Calculated properties

As measured, MgB2 (P6/mmm) has a bulk modulus of 151 GPa. At the HSEsol level, AlB2-type MgB2 (P6/mmm) shows a B<sub>0</sub> of 156 GPa.

According to G0W0@PBE, vacancy-ordered double perovskite SnCs<sub>2</sub>Br<sub>6</sub> (geometry optimized at the r²SCAN+rVV10 level) has a calculated band gap of 3.3 eV.

As measured, CsF (Fm-3m) has a C44 of 7.58 GPa (rocksalt). At the PBE level, rock-salt CsF shows an elastic stiffness c33 of 37.4 GPa, an elastic stiffness c44 of 8.0 GPa and an elastic stiffness c66 of 8.0 GPa.

Measurements on CuS (hexagonal, P63/mmc) find a highest zone-centre phonon of 474 cm⁻¹ (film, Raman spectroscopy). At the PBEsol level, covellite CuS (P6<sub>3</sub>/mmc, No. 194) (remark: without LO-TO splitting) shows a highest phonon wavenumber at q = 0 (without LO–TO splitting) of 447 cm^-1.

In experiments on Zn2EuP2 (P-3m1), the saturation moment per atom is 1.4 μB (trigonal anti-La2O3 (CaAl2Si2) type, single crystal, in a saturating field, magnetisation versus field). At the r²SCAN0 level, Zn₂EuP₂ (P-3m1) shows a total magnetic moment per atom of 1.4 μB/atom.

According to AM05, MnCsBr<sub>3</sub> (P6<sub>3</sub>/mmc, No. 194) has a calculated minimum vertical gap between the valence and conduction bands of 2.01 eV.

At the r2SCAN level, A15 GaCr<sub>3</sub> shows a Cr spin moment of 2.97 μB.

In the lab, Si (Fd-3m) shows a = 5.43 Å (face-centred cubic). At the r²SCAN+D3 level, diamond cubic Si (Fd-3m, No. 227) shows a cell parameter a of 5.424 angstrom.

Experiment gives AlCaLiF6 (P-31c) a Young's modulus of 110 GPa (single crystal). According to rev-vdW-DF2, AlCaLiF<sub>6</sub> (LiCAF) has an isotropic modulus of rigidity of 37.9 GPa, an orientation-averaged Young's modulus of 96.4 GPa, an orientation-averaged Poisson's ratio of 0.270, an elastic stiffness c11 of 119 GPa, an elastic stiffness c12 of 41.7 GPa and an elastic stiffness c13 of 51.0 GPa.

In experiments on ZnCs2Ge3S8 (P21/c), the volume is 27.55 Å³/atom (293 K, diffraction). At the B3LYP level, ZnCs₂Ge₃S₈ (P2₁/c) (remark: it relaxed far from the starting structure) shows a volume per atom of 33 Å³/atom.

When Cs2AgBiCl6 (Fm-3m) is measured, the band gap is 2.77 eV (cubic double perovskite, powder, optical absorption). According to HISS, Cs2AgBiCl6 double perovskite (Fm-3m) (on the r2SCAN+rVV10 structure) has a calculated band gap of 3.2 eV.

As measured, GaP (F-43m) has a band gap of 2.25 eV (zincblende, indirect). According to G0W0@PBE, zinc-blende GaP (r²SCAN-relaxed geometry) has a calculated band gap of 2.3 eV.

According to B3LYP, SnMgSrSe<sub>4</sub> (Fdd2, No. 43) (geometry optimized at the r²SCAN+rVV10 level) has a calculated minimum vertical gap between the valence and conduction bands of 3.18 eV.

According to r²SCAN+D4, CrB (Cmcm, No. 63) has a Cr spin moment of 0.54 μB.

Experiment gives ZnCs2Ge3Te8 (P212121) a = 8.134, b = 13.114, c = 18.826 Å (293 K, diffraction, on the paper's own axes). At the r²SCAN+rVV10 level, ZnCs₂Ge₃Te₈ (P2₁2₁2₁) shows a cell parameter a of 8.167 angstrom, a cell length b of 13.139 angstrom and a c-axis lattice parameter of 18.851 angstrom.

When ZnTe (F-43m) is measured, the volume is 28.08 Å³/atom (diffraction). According to PBE, cubic ZnTe has a volume per atom of 30 Å³/atom.

At the BLYP level, dolomite CaMgC<sub>2</sub>O<sub>6</sub> (R-3, No. 148) shows a high-frequency dielectric constant ε<sub>∞</sub> of 2.71.

As measured, InN (P63mc) has a formation enthalpy of -4.6 kcal/mol (wurtzite, 298 K). According to RPA, hexagonal InN (r²SCAN-relaxed geometry) (remark: from fcc In) has a ΔH<sub>f</sub> of 0.0 eV atom⁻¹.

As measured, CeN (Fm-3m) has a formation enthalpy of -78.2 kcal/mol (298 K). At the BEEF-vdW level, B1 CeN shows a ΔH<sub>f</sub> of -1.4 eV atom⁻¹.

According to HSE06+D3, Lu<sub>7</sub>CsSe<sub>11</sub> (Cmce, No. 64) has a calculated band gap of 2.2 eV.

In experiments on MnP4 (monoclinic 8-layer (8L), C2/c), the band gap is 0.28 eV (single crystal, thermal gap, twice the resistivity activation energy, resistivity vs temperature). At the CAM-B3LYP level, 2-MnP<sub>4</sub> (r²SCAN-relaxed geometry) shows a calculated minimum vertical gap between the valence and conduction bands of 4.54 eV.

At the vdW-DF-cx level, 1T-TiSe<sub>2</sub> (remark: the same as without the splitting, since it is a metal in vdW-DF-cx) shows a NAC-corrected ω<sub>max</sub> at Γ of 305 cm^-1.

According to r2SCAN, KPb2Cl5 (P21/c) (remark: it relaxed far from the starting structure) has a cohesive energy of 3.23 eV atom⁻¹.

As measured, Ca2ZnSi2O7 (P-421m) has a static permittivity of 11 (polycrystal, microwave measurement). According to r²SCAN+D4, Ca2ZnSi2O7 (P-421m) has a low-frequency dielectric constant of 10.